1. ordered Mg₀.₅Cd₀.₅Pt in No. 123: r²SCAN phonon contribution to the resistivity at T = 300 K along the best-conducting axis 3.10 μΩ·cm
2. CaO₂ in No. 15: r²SCAN calculated energy gap 3.61 eV
3. La₂ZnGeN₄ in No. 11: r²SCAN theoretical density 6.99 g/cm^3, E_hull (compound itself excluded from the hull) -35 meV atom⁻¹, atomization energy per atom 5.01 eV per atom
4. ThPoO₄ in No. 123: r²SCAN formation energy per atom -2.58 eV per atom
5. Cu₃TiTe₂S₂ in No. 35: PBEsol resistivity anisotropy ρ_max/ρ_min 5.92, phonon contribution to the resistivity at T = 300 K along the best-conducting axis 43.85 μΩ·cm, 300 K nanowire resistivity for a square cross section 8 nm on a side 49.2 μΩ·cm, electron mean free time in the Drude model at 300 K 10.0 fs, Drude plasma frequency ω_p from PBEsol 2.24 eV, electron-phonon resistivity at 77 K in the Ziman approximation 18.22 μΩ·cm
6. TaSiAs in No. 129: r²SCAN+rVV10 energy width of the hyperbolic regime 0.00 eV, chroma C* 4, CIELAB lightness 75, a* 1, b* -3, minimum ħω_p over polarizations 2.71 eV
7. Ni₃CdInS₂ in No. 166: r²SCAN formation energy per atom -0.46 eV per atom
8. LiUO₂(BO₃) in No. 2: r²SCAN, of the electrons alone, at long wavelengths birefringence 0.246, RI 1.873
9. Hg₂SO₄ in No. 13: G0W0@r²SCAN (with r²SCAN's spin-orbit coupling added) calculated lowest direct G₀W₀ quasiparticle gap including SOC 4.95 eV, calculated direct QP gap minus fundamental QP gap (G_0W_0, SOC included) 0.97 eV
10. LiLaSnAs in No. 129: r²SCAN formation energy per atom -1.01 eV per atom
11. CaAlCH in No. 129: r²SCAN formation energy per atom -0.38 eV per atom
12. Pb₂HgO₂Cl₂ in No. 12: r²SCAN+rVV10 hole effective mass in the heaviest direction 1.29 mₑ, splitting between the top two valence bands at the VBM 1.13 eV, minimum interband spacing to the next-higher band over near-edge electron states 0.70 eV, minimum splitting between the top two valence bands near the VBM 0.79 eV, average in-plane electron effective mass 0.45 mₑ
13. LuAlF6 in I4/m: r²SCAN calculated E_g^dir 7.55 eV
14. TlBaI3 in Pnma, temperature: 250: Boltzmann equation in PET-MAD, on a structure that the potential relaxed and DFT didn't average lattice thermal conductivity at 250 K from the Boltzmann transport equation with a machine-learned potential 0.27 W/(m·K), largest eigenvalue of the κ_l tensor at 250 K (MLIP + BTE) 0.28 W/(m·K), min. principal κ_L (250 K, BTE, MLIP) 0.25 W/(m·K), MLIP-based Boltzmann-transport lattice thermal conductivity anisotropy (highest/lowest direction) at 250 K 1.10, κ_L,avg (250 K, isotopically pure, BTE, MLIP) 0.27 W/(m·K), MLIP-predicted mean relative line width of the phonon modes at 250 K from the Peierls-Boltzmann equation 7.7 %
15. LuBi₂O₄Cl in No. 123: r²SCAN, on the structure from HSE06 high-frequency dielectric constant calculated with r2SCAN 5.06
16. CsPb2Ta3O10 in P4/mmm: r²SCAN minimum interband spacing to the next-higher band over near-edge electron states 0.21 eV, minimum splitting between the top two valence bands near the VBM 0.11 eV
17. Ge₂Sb₂Te₅ in No. 156: HSE06 calculated energy gap 0.37 eV; vs experiment: Ge2Sb2Te5 (alloy, P-3m1): optical gap 0.5 eV (optical absorption edge)
18. Ru₃Al₂B₂ in No. 65: LDA 1/α at 30.4 nm (TDDFT) 26.2 nm, 1/α at 58.4 nm (TDDFT) 7.3 nm, 30.4 nm reflectivity calculated with time-dependent DFT 0.95 %, 58.4 nm reflectivity calculated with time-dependent DFT 26.3 %
19. cubic LaOF in No. 216: r²SCAN calculated energy gap 5.32 eV
20. CsAgTe in Pnma: a calculation of effective masses (r²SCAN on HSE06+D3's structure, without spin-orbit coupling) hole effective mass in the lightest direction 0.31 mₑ, hole effective mass in the heaviest direction 0.88 mₑ, splitting between the top two valence bands at the VBM 0.16 eV, minimum interband spacing to the next-higher band over near-edge electron states 0.13 eV, minimum splitting between the top two valence bands near the VBM 0.10 eV
21. N₃Br in No. 6, element: Br: r²SCAN principal component of the electric field gradient at the bromine nucleus 117.60 10²¹ V/m², EFG asymmetry parameter η at Br 0.01, ⁷⁹Br NQCC 877.78 MHz, ⁷⁹Br NQR frequency 438.89 MHz
22. ThRu2Si2 in I4/mmm: r²SCAN, for the best-conducting or the mean polarisation (remark: above a zero of ε1 at 1.71 eV that is too damped to count) lowest plasmon energy ħω_p (highest-conductivity or averaged polarization) 16.68 eV
23. SnICl in No. 14: rev-vdW-DF2 V/N 31.8 Å3/atom
24. CsNbO₂F₂ in No. 157: HSE06 calculated energy gap 4.64 eV
25. LiMoN₂ in No. 160: PBEsol, quasi-harmonic to first order mean linear thermal expansivity at 300 K calculated with the PBEsol functional 13.7 ppm/K, average α_L (PBEsol, 300–1000 K) 16.0 ppm/K, Grüneisen γ (PBEsol, 300 K) 1.76, α_V B_T (300 K, PBEsol) 5.91 MPa/K
26. PbO₂ in No. 225: r²SCAN with spin-orbit coupling signed inversion gap at the r2SCAN level (positive if normal, negative if inverted) -0.76 eV
27. Ge₂MoSe₂F₄ in No. 187: rev-vdW-DF2 V/N 18.3 Å3/atom
28. MgPdI6 in P312: optB86b-vdW net spin moment 0.00 μ_B/atom
29. Cs2Mg3W4O16 in I-42d: HSE06 calculated E_g^dir 6.67 eV
30. Tl4OF2 in R-3m: HSE06 calculated energy gap 0.12 eV
31. ZnC₂PH₆Cl in No. 36: HSE06 calculated energy gap 3.83 eV
32. HfSiSe in P4/nmm: r²SCAN+rVV10 energy width of the hyperbolic regime 0.00 eV, chroma C* 3, CIELAB lightness 69, a* -2, b* -1, minimum ħω_p over polarizations 1.48 eV